First-principles data

Within PET-OMat-S (machine-learned potential), C2 Mo1 Ti1 V1 (R3m, No. 160) is found to have a bulk modulus B0 of 225 GPa.
Within r²SCAN+SOC, Au1 Ge1 La1 (P6_3mc, No. 186) (+1.5% equibiaxial strain in (0001)) is found to have a calculated band-gap energy of 0.00 eV.
Within PBEsol+SOC, rocksalt PbSe is found to have a V/N of 28.2 Å³ per atom. Measurements on it find a volume of 28.67 Å³/atom (298 K, diffraction).
AlB2-type HfB2 (P6/mmm) was studied in DFT-PBEsol, where its V/N equals 9.8 Å³ per atom. Experimentally, HfB2 (P6/mmm) has a volume of 9.90 Å³/atom (diffraction).
Within DFT-r2SCAN, TiAl (Pnma) is found to have a V/N of 16.1 Å³ per atom.
Cu3Au-type NbIr3 was studied in DFT (LDA), where its near-Fermi-level density of states (DOS, window half-width ≈ 0.2 eV) equals 0.400 states/eV per atom and its average Fermi velocity equals 6.093 10⁵ m/s.
rocksalt CaO (Fm-3m, No. 225) (at 12 GPa) was studied in PET-OMAD-S (machine-learned potential), where its bulk modulus B0 equals 158 GPa. Experiment gives CaO (rocksalt (B1), Fm-3m) at ambient pressure a bulk modulus of 110 GPa (approximate value).
Within DFT-PBEsol, Si2GeSn (Pmm2) (+1.5% biaxial strain in the (001) plane) is found to have a distance from germanium to the furthest atom in its first coordination sphere of 2.606 Å and a strain along the (001) plane normal of -1.243 %.
Ga1 Pt2 Ta1 (Fm-3m, No. 225) was studied in DFT-PBEsol, where its near-Fermi-level density of states (DOS, window half-width ≈ 0.2 eV) equals 0.634 states/eV per atom and its average Fermi velocity equals 5.191 10⁵ m/s.
Within MACE-MPA-0 (machine-learned potential), TiNi2Al (Fm-3m) is found to have a V/N of 12.7 Å³ per atom.
Within DFT-PBEsol, Al1 Ga1 P2 (P3m1, No. 156) (at 2 GPa) (remark: without LO-TO splitting) is found to have an ω_max(Γ) of 448 1/cm.
Within DFT-PBEsol, As1 C1 Mo1 Ta1 (P3m1, No. 156) is found to have a bulk modulus B0 of 250 GPa.
Within DFT (LDA), 6H-SiC (P6_3mc, No. 186) is found to have a calculated smallest valence-to-conduction band gap at the same k-point of 3.079 eV. As measured, SiC (cubic, F-43m) has a smallest direct gap of 6.0 eV (300 K).
CaMg2Sb2 (P-3m1) (-1.5% biaxial strain in the (0001) plane, other dimensions held) was studied in DFT-PBEsol, where its electron effective mass equals 0.30 m0.
fluorite-type PtSn2 was studied in PET-OMAD-S (machine-learned potential), where its bulk modulus B0 equals 93 GPa.
Within DFT-r2SCAN, WMoC (P3m1) (on the lattice of HfMoC) is found to have a lowest optical phonon frequency at Γ (imaginary shown as negative) of 123.8 1/cm, a phonon resistivity ρph perpendicular to c at T = 300 K of 33.84 μΩ cm, a 300 K lattice-scattering resistivity along c of 22.86 μΩ cm, an electron-phonon coupling strength λ of 0.905 and a mean free path le of conduction electrons at 300 K of 2.940 nm.